First-principles data

According to r2SCAN meta-GGA, Cs2PtClF5 [I4mm] has a volume of 22.1 Å^3/atom.
At the EAM (force field) level, Cu5Al [C2/m] shows a volume of 12.1 Å^3/atom.
At the r²SCAN+D3(BJ) level, BiSbSeTe2 [C2/m] shows a volume of 31.9 Å^3/atom.
According to DFT (PBEsol), wurtzite boron arsenide [P6_3mc] has a volume of 13.5 Å^3/atom. Experiment gives BAs (F-43m) a volume of 13.63 Å³/atom (diffraction).
At the PET-OMAD-S (machine-learned potential) level, TlSe (thallium monoselenide) [I4/mcm] shows a volume of 27.5 Å^3/atom. In the lab, it shows a volume of 28.02 Å³/atom (diffraction).
At the DFT (PBE) level, TiVO4 [Pmc21] shows a volume of 16.5 Å^3/atom.
At the PET-OMAD-S (machine-learned potential) level, Sn2SiGe3 [P3m1] shows a volume of 26.0 Å^3/atom.
At the SevenNet-0 (machine-learned potential) level, Cd5S2Se2Te [I-4m2] shows a volume of 29.6 Å^3/atom.